| crystal | symmetry | case | theory | mean atomic volume [A^3/atom] | experimental value |
|---|---|---|---|---|---|
| InB3P4 | I-42m | - | GFN1-xTB (tight binding) | 15 | - |
| rock-salt lithium iodide | - | - | DFT-PBEsol | 26 | volume 27.00 Å³/atom (diffraction) |
| CaCN2 | R-3m | - | DFT (r2SCAN) | 15 | volume 14.54 Å³/atom (diffraction) |
| 3R-calcium disilicide | - | at 1 GPa | DFT-PBEsol | 22 | CaSi2 (P-3m1) at ambient pressure: volume 22.25 Å³/atom (diffraction) |
| zinc-blende aluminium arsenide | - | -3.6% uniaxial strain along [110] | DFT-PBEsol | 23 | unstrained AlAs (F-43m): volume 22.67 Å³/atom (diffraction) |
| zinc-blende magnesium telluride | - | - | DFT (r2SCAN) | 34 | MgTe (P63mc): volume 33.00 Å³/atom (diffraction) |
| HfWN$_{2}$ | P$\bar{6}$m2 | - | PET-OMat-S (machine-learned potential) | 11 | - |
| RhRu$_{3}$ | P$\bar{6}$m2 | - | MACE-MPA-0 (machine-learned potential) | 14 | - |